{"compound": "BN", "space_group": "P63/mmc", "system": "(0001) surface", "lab value": "BN (cubic, F-43m): electron affinity -0.3 eV", "method": "HSE06, with the vacuum from r2SCAN+rVV10", "HSE06 ionization potential [eV]": 6.21, "electron affinity χ of the lowest-energy surface calculated with HSE06 [eV]": 1.35}
{"compound": "hexagonal B3 Na3 O16 Si5", "space_group": "P6₃", "method": "r²SCAN", "volume [Å^3/atom]": 10.9}
{"compound": "scandium orthoaluminate perovskite", "space_group": "Pnma", "system": "compare: mixture", "method": "PBE", "Eg (PBE) [eV]": 4.65}
{"compound": "Ca on 2-plane ZnSe on GaP(110)", "method": "Our DFT code (PBE)", "electron SBH [eV]": 1.66, "log10 of the density of states at midgap [per eV and cm²]": 13.05, "work per unit area to separate the interface into two free surfaces [J/m²]": 0.702}
{"compound": "cubic Ca6 In1 O2 Sb1", "space_group": "Fm3̄m", "method": "r²SCAN", "volume [Å^3/atom]": 22.4}
{"compound": "rhombohedral Ba6 Lu2 O18 W3", "space_group": "R3̄m", "lab value": "volume 14.50 Å³/atom (diffraction)", "method": "r²SCAN", "volume [Å^3/atom]": 14.6}
{"compound": "Si(111) with mixed Br/CH₃/P termination (1/3 ML each) under −2% strain", "method": "HSE06", "ionisation potential Ip [eV]": 5.12, "EA [eV]": 4.21}
{"compound": "trigonal hydridosilsesquioxane (H₂Si₂O₃)", "space_group": "P321", "lab value": "H2Si2O3 (R-3): density 1.88 g/cm³ (293 K)", "method": "r2SCAN+rVV10", "D_calc [g/cm3]": 1.76, "signed distance to the hull of all other phases (positive above) [meV per atom]": 43, "E_coh per atom [eV/atom]": 5.19}
{"compound": "α-molybdenum monoboride", "method": "r²SCAN", "total magnetic moment per atom [μB per atom]": 0.00}
{"compound": "hexagonal ordered Hf₀.₅Ti₀.₅", "space_group": "P6̄m2", "system": "(0001) face", "method": "r2SCAN+rVV10", "E_surf [J/m²]": 2.24}
{"compound": "Mn5Fe13Ga7Ge3", "space_group": "Pmm2", "method": "r²SCAN", "D_calc [g/cm3]": 7.88, "signed distance to the hull of all other phases (positive above) [meV per atom]": 43, "density of states at the Fermi energy [per eV per atom]": 0.49}
{"compound": "tetragonal Ga1 Se1 Zr1", "space_group": "I4/mmm", "method": "r2SCAN+rVV10", "formation energy [eV/atom]": -1.10}
{"compound": "monoclinic O3 Sb1 Tl3", "space_group": "P2₁/c", "method": "r2SCAN+rVV10", "volume [Å^3/atom]": 23.0}
{"compound": "CuScO2, doped with 10^19.6 cm⁻³ Mg, grown at 350 °C with anion share 1 and copper share 1 and 10^0 bar of hydrogen", "method": "Our DFT code (r2SCAN)", "remark": "hydrogen from H2 or its compound with the anion, whichever gives it the lower chemical potential", "acceptor binding energy [eV]": 0.256}
{"compound": "H|Ge1Si1|CH3 at +1% strain with 19×10¹² electrons per cm²", "method": "VASP (PBE, rigid bands)", "Stark contribution to the band-gap shift [meV]": 35, "gate voltage Vg [V]": 2.52, "capacitance-equivalent SiO₂ thickness [nm]": 1.68}
{"compound": "orthorhombic Cr1 Ge1 Li1 O4", "space_group": "Pmc2₁", "system": "element: Li, temperature: 400, vacancies: 2", "method": "PET-OMat, by classical dynamics", "remark": "an upper limit", "log₁₀ D*(Li) (value or upper bound, 400 K, 2% Li vacancies, uMLIP MD) [cm²/s]": -5.86, "log σ_ion (or upper bound) for Li from uMLIP MD at T = 400 K and 2% Li-site vacancy concentration [S/cm]": -1.05}
{"compound": "tetragonal F7 Hf1 Tl1", "space_group": "P4₂nm", "method": "r²SCAN", "total magnetic moment per atom [μB per atom]": 0.00}
{"compound": "orthorhombic Ba3 Ge1 O1", "space_group": "Pnma", "method": "r2SCAN+rVV10", "D_calc [g/cm3]": 5.45, "signed distance to the hull of all other phases (positive above) [meV per atom]": -34, "E_coh per atom [eV/atom]": 4.28}
{"compound": "corderoite (Hg₃S₂Cl₂)", "method": "r2SCAN+rVV10", "total magnetic moment per atom [μB per atom]": 0.00}
{"compound": "monoclinic Cu2 Ge1 O4 Zn1", "space_group": "P2/c", "method": "r²SCAN", "electronic contribution to the dielectric constant from r2SCAN": 5.53}
{"compound": "LiEr2Ni2", "space_group": "P4/mbm", "method": "r²SCAN", "remark": "4f moments left out", "total magnetic moment per atom [μB per atom]": 0.00}
{"compound": "Al₃GaAsSb₃/In₂PAs heterostructure with an anion-first interface and +0.45% strain in In₂PAs", "method": "PBEsol", "barrier strain magnitude [%]": 0.303}
{"compound": "mercury in a 400 nm thick film of Ga₁₈In₁₈N₃₆ with a doping level of 1×10^18 cm^-3", "method": "VASP (PBE+U)", "trap energy measured from the top of the valence band [eV]": 0.7218, "log₁₀ τ_SRH [s]": -8.39, "open-circuit voltage (VOC) [V]": 1.24}
{"compound": "RbNbO3", "space_group": "R3m", "method": "HSE06", "calculated band gap [eV]": 4.01}